Computed values

HfMoW2Si4 in Pmmm by r2SCAN+SOC -> DOS near EF (about ±0.2 eV) 0.531 states/eV per atom
2H-WSe2, shear strain of +1.12% between the [1-100] and [11-20] directions by mTASK (remark: doubtful) -> effective mass of electrons 0.55 mₑ
Al3B3N3SbP2 in P31m by evGW0@PBEsol -> strong optical absorption onset E_onset at 10 μm⁻¹ 3.346 eV, R(589 nm) 23.92 %, n at 589 nm 2.913, extinction coefficient at 589 nm 0.061, n at 193 nm 2.489, extinction coefficient at 193 nm 1.726
tetragonal WCr2PtC in P4/mmm, tetragonal by LDA -> calculated band gap Eg 0.00 eV
orthorhombic C6H2Br2N2O in P212121, orthorhombic, under 2 GPa by rev-vdW-DF2 -> effective mass of electrons 3.58 mₑ
Heusler ZrCo2Sn in Fm-3m by PET-OMat-S (machine-learned potential) -> E_f -0.40 eV atom⁻¹
10H-ZnS by PET-OMAD-S (machine-learned potential) -> average volume per atom 19.2 Å^3/atom; vs experiment: volume 19.76 Å³/atom (10-layer polytype, diffraction)
orthorhombic MoRh in Cmmm, orthorhombic by LAK -> DOS near EF (about ±0.2 eV) 0.833 states/eV per atom, mean magnitude of the group velocity on the Fermi surface 3.766 10⁵ m/s
orthorhombic In2SnS in Pmm2, orthorhombic by PBEsol -> average volume per atom 30.6 Å^3/atom
trigonal LiYbAg2Sb2 in P-3m1, trigonal, biaxially strained by -1.5% in the (0001) plane by PBEsol (remark: doubtful: the average over energy may be far from the value at the Fermi level itself, and can even change the other way) -> DOS near EF (about ±0.2 eV) 1.064 states/eV per atom
monoclinic C5Cl2BrI2N in P21/c, monoclinic by LDA (remark: without LO-TO splitting) -> maximum zone-center phonon frequency (no LO-TO splitting) 1526 cm-1
monoclinic ScPb2TaO6 in P21/c, monoclinic by r2SCAN+rVV10 (remark: doubtful: it includes the strain energy of another functional's geometry) -> total energy with respect to the Fm-3m structure -25.83 meV atom⁻¹
orthorhombic LiVNO in Pmmn, orthorhombic by PBEsol -> Debye temperature ΘD from the average sound velocity 888.0 K
Sc5FeTe4 in I4/m, at 0.5 GPa by r²SCAN -> DOS near EF (about ±0.2 eV) 0.491 states/eV per atom, spin polarisation near the Fermi level 74.42 %, maximum site-projected spin moment 0.427 Bohr magnetons
orthorhombic Cu3Co4Ni5 in Pmm2, orthorhombic, under 20 GPa by LDA -> total magnetic moment per atom 0.74 μ_B/atom
orthorhombic Fe14AlGa in Cmmm, orthorhombic by GAM -> total magnetic moment per atom 2.20 μ_B/atom
triclinic C5H4P2O3Se2 in P-1, triclinic, under 2 GPa by r2SCAN+D4 -> average volume per atom 13.1 Å^3/atom
monoclinic Ga5InN6 in P2/m, monoclinic by r²SCAN -> average volume per atom 10.0 Å^3/atom
Fe6Ga2N in P4/mmm by SevenNet-l3i5 (machine-learned potential) -> C44 64.80 GPa, isotropic Poisson ratio (VRH) 0.368, polycrystalline P-wave velocity 5.825 km/s, transverse elastic wave velocity in the polycrystal 2.662 km/s, Debye temperature ΘD from the average sound velocity 398.4 K
orthorhombic CoNi6Cu5 in Immm, orthorhombic by PET-OMat-S (machine-learned potential) -> B0 179 GPa
tetragonal W5Ge3 in I4/mcm, tetragonal, biaxially strained by -1% in the (001) plane by r²SCAN -> DOS near EF (about ±0.4 eV) 0.591 states/eV per atom, E(ε) − E(0) 4.784 meV atom⁻¹, mean in-plane stress σ∥ (positive = tensile) -4.789 GPa
orthorhombic Cd2HgO3 in Imm2, orthorhombic by MACE-MPA-0 (machine-learned potential) (remark: without LO-TO splitting) -> maximum zone-center phonon frequency (no LO-TO splitting) 427 cm-1
trigonal LaYZn2Ga2 in P-3m1, trigonal by PBEsol -> DOS near EF (about ±0.2 eV) 0.548 states/eV per atom
Lu2FeGaC in P4/mmm by HISS -> calculated band gap Eg 0.00 eV